Simulation summary

[PBEsol] InAlP2 [P-4m2], -1% uniaxial strain along [001]: ΔE vs. the undeformed cell = 0.506 meV atom⁻¹, uniaxial stress (tension positive) = -0.645 GPa
[LDA] magnesium arsenide (Mg3As2) [Pn-3m, No. 224] (remark: without LO-TO splitting): maximum zone-center phonon frequency (no LO-TO splitting) = 367 cm^-1
[PBEsol] CuP2 [P21/c], +1.6% uniaxial strain along [010] (remark: doubtful): mean electronic dielectric constant ε∞ = 17.53, static refractive index n(0) averaged over directions = 4.187; vs experiment: CuP2 (monoclinic, P21/c): electronic permittivity = 10.5 (film, 300 K, spectroscopic ellipsometry)
[r²SCAN] Al2Ba [Fd-3m, No. 227]: volume per atom = 26 Å³ per atom
[PBE+U] NiNa4TeO6 [P-1, No. 2]: volume per atom = 12 Å³ per atom; vs experiment: volume = 11.50 Å³/atom (293 K, diffraction)
[LDA] Zn4TeSSe2 [P3m1, No. 156], under biaxial strain of -2% in the (0001) plane (remark: doubtful: the gap is so narrow that the bands may be inverted): harmonic average of the effective mass of holes over crystal directions = 0.245 m0
[SevenNet-0 (machine-learned potential)] Ru2ScKO6 [Amm2, No. 38]: ΔHf = -1.6 eV atom⁻¹
[PBEsol] ordered W0.5Mo0.5O3 [Imma, No. 74]: ΔHf = -2.1 eV atom⁻¹
[HSE03] ZrSSe, ultrathin sheet (remark: doubtful): electron affinity (EA) = 5.0 eV
[MACE-MPA-0 (machine-learned potential)] Hf2ZrSr3O9 [P4/mmm, No. 123], under biaxial strain of -2.25% in the (110) plane: volume per atom = 14 Å³ per atom
[PBE] rutile-type CaBr2 [P42/mnm], -2% uniaxial strain along [110]: harmonic average of the effective mass of holes over crystal directions = 1.721 m0, ΔE vs. the undeformed cell = 2.029 meV atom⁻¹, uniaxial stress (tension positive) = -0.889 GPa
[PBEsol+D3(BJ)] B3 zinc(II) oxide, under biaxial strain of -2% in the (111) plane: ΔE vs. the undeformed cell = 6.452 meV atom⁻¹, mean in-plane stress σ∥ (positive = tensile) = -4.761 GPa
[PET-OMAD-S (machine-learned potential)] CSi3 [P3m1], +1% uniaxial strain along [0001]: volume per atom = 15 Å³ per atom
[PBEsol] MoCSi [I4mm], +2% biaxial strain in the (001) plane: calculated electronic band gap = 0.0 eV
[RPBE] ZnCdMg2Se4 [P4mm, No. 99] (remark: without LO-TO splitting): maximum zone-center phonon frequency (no LO-TO splitting) = 221 cm^-1
[vdW-DF2] As2S3, sheet: electron affinity (EA) = 3.9 eV
[PBE+SOC] SbNbC2, ultrathin sheet, uniaxially strained in-plane by -2.4%, normal to a shortest lattice vector: harmonic average of the effective mass of holes over crystal directions = 0.602 m0
[rSCAN] HfZrPb2O6 [Pmm2, No. 25], under biaxial strain of -2% in the (001) plane: electron effective mass = 0.33 m0
[LAK] ZrWN2 [Pmma, No. 51]: DOS near EF (about ±0.2 eV) = 0.280 states/eV per atom
[PBE0@PBE] ordered SnSe1.25S0.75 [Cm, No. 8], ordering with Cm symmetry, 58% of pairs unlike: calculated electronic band gap = 2.0 eV
[PBEsol] ZnHgSeTe [R3m, No. 160]: volume per atom = 28 Å³ per atom
[r²SCAN] rock-salt zinc telluride [Fm-3m, No. 225]: DOS near EF (about ±0.2 eV) = 0.431 states/eV per atom, avg. Fermi velocity vF = 6.161 10⁵ m/s
[PET-OMAD-S (machine-learned potential)] Ni3CoSi4 [R3, No. 146], under biaxial strain of -1.5% in the (0001) plane: ΔE vs. the undeformed cell = 4.749 meV atom⁻¹, mean in-plane stress σ∥ (positive = tensile) = -4.737 GPa
[PBE] Sn8CuAu [C222, No. 21], ε_[010] = +1.6%, uniaxial: first-shell Sn bond distance (max.) = 3.158 Å, avg. transverse strain εT = -0.686 %